Simulation summary

We ran PET-OMAD-S (machine-learned potential) on double perovskite Ba2YBiO6 (Fm-3m) and found that its average volume per atom is 15.7 Å^3/atom. Experiment gives Ba2YBiO6 (Fm-3m) a volume of 15.73 Å³/atom (diffraction). When boron antimonide (BSb) (F$\bar{4}$3m) is calculated with DFT (r2SCAN), the polycrystalline Poisson's ratio ν (Hill average) is 0.163, the Vickers hardness (empirical model) is 13.73 GPa, the speed of sound (longitudinal, polycrystalline) is 6.106 km/s, the shear sound speed (polycrystalline) is 3.873 km/s and the Debye temperature from elastic wave velocities is 482.5 K.